{"formula": "an O vacancy with added H near the interface of Al2O3 on 4H-SiC(0001)", "case": "0.8 Å into the amorphous Al2O3 from interface 1, the Si face, (0001), of 4H-SiC against Al2O3", "xc": "TASK", "remark": "one site in one model; a metastable level in HSE06; includes a wider rearrangement of the stack; the same calculation in HSE06 missed its lab check", "0/-1 CTL referenced to the 4H-SiC VBM [eV]": 2.54}
{"formula": "(Be, Hf)-codoped w-GaN with Be on 4.17% and Hf on 4.17% of cation sites", "case": "stress-free, one quasi-random Ga44Be2Hf2N48 cell", "xc": "r2SCAN+rVV10", "cell volume per cation [Å3]": 22.60, "unit-cell c/a ratio": 1.624, "u_avg (wurtzite internal parameter)": 0.3773}
{"formula": "bare β-Ga2O3(010)", "case": "ordered monolayer of the amine C4H11N (R-NH2 → RNH2*, R = butyl), 4.37 molecules per nm², 3 per cell", "xc": "rev-vdW-DF2", "remark": "this kind of calculation missed its lab check; such changes were mostly too negative; includes a rearrangement of the surface", "WF shift vs. uncoated substrate (flat-band vacuum-level step) [eV]": -2.44}
{"formula": "zirconium oxide ZrO2", "sg": "Pca21, no. 29", "case": "polar orthorhombic structure, axes b < c < a", "xc": "RPBE", "a-axis length [Å]": 5.388, "unit-cell edge length b [Å]": 5.129, "lattice constant c [Å]": 5.166, "expt.": "a = 5.26, b = 5.068, c = 5.077 Å (diffraction, on the paper's own axes)"}